Calculated properties

Calculations on a germanium dopant on an aluminum site in Al₂YLa [#123] (substitution level 1/16) with DFT (LDA) (remark: doubtful: it includes the strain energy of another functional's geometry) yield an energy of substitution of -0.52 eV.
With optB88-vdW, we obtain for Sn substituting for As in Nb3AsTe3 [P63/m] (1 in 6) a density of electronic states g(E) within roughly 0.4 eV on either side of the Fermi level of 0.460 states/eV per atom.
Calculations on an Al₆Ni₅Pt(010) slab [#65] (18.5 Å slab) with PET-OMat-S (machine-learned potential) yield a surface energy γ of 1.54 J m-2.
With mBEEF, we obtain for a Mo₃Ti₂Si₄(100) slab [#14] (12.3 Å slab) a density of electronic states g(E) within roughly 0.2 eV on either side of the Fermi level of 0.671 states/eV per atom.
Calculations on Cd substituting for In in Mg4Ag3In [P4/mmm] (1 in 4) with DFT-r2SCAN yield a cell length a of 4.721 angstrom, a c-axis lattice parameter of 6.800 angstrom, an average bond length at the dopant site (14 nearest neighbors) of 3.115 angstrom and a change in cell volume per atom of -0.547 %.
Calculations on MgCd3Pt6Si2 [R3m] with SevenNet-0 (machine-learned potential) yield a bulk modulus B of 154 GPa.
With DFT-PBEsol, we obtain for an arsenic dopant on a selenium site in Fe₃Sr₂O₃Se₂ [#55] (substitution level 1/8) an energy of substitution of 0.89 eV.
With DFT-r2SCAN, we obtain for a GaAg₂AuLa₄(10-10) slab [#166] (6.1 Å slab) an electron work function of 2.98 eV.
Calculations on Zr6VSb2 [P-62m] with DFT-PBEsol yield an enthalpy of formation of -0.48 eV atom⁻¹.
Calculations on a WNbSi₂C₄(11-20) slab [#156] (4.7 Å slab) with DFT-HSE06 yield an electron work function of 4.28 eV.
Calculations on a two-dimensional structure of Pt₃VS₄Se₄ [#6] (2-layer stack) with DFT-r2SCAN yield a magnetic moment of 0.08 Bohr magnetons per atom.
With DFT-r2SCAN, we obtain for a Pd₅PtGeSi₂(010) slab [#38] (11.2 Å slab) a surface energy γ of 1.51 J m-2.
Experimentally, Ag2BaGeS4 (I-42m) has a volume of 23.36 Å³/atom (diffraction). Calculations on Ag₂BaGeS₄ [#23] with DFT-PBEsol yield an atomic volume of 22.9 Å^3/atom.
Calculations on the neutral copper interstitial in NbTaAg₆S₈ [#115] (32-site supercell, all Δμ = 0 relative to the elemental phases) with r2SCAN+D3(BJ)-ATM (remark: doubtful: it includes the strain energy of another functional's geometry) yield a ΔE_f of 1.22 eV.
Calculations on Hf substituting for Mo (site 2 of 3) in Nb9Mo7 [Pm-3m] (1 in 14) with DFT-r2SCAN yield a density of electronic states g(E) within roughly 0.4 eV on either side of the Fermi level of 0.830 states/eV per atom.
With HISS, we obtain for W3MoS4Te4 [Cm] a calculated E_gap of 1.52 eV.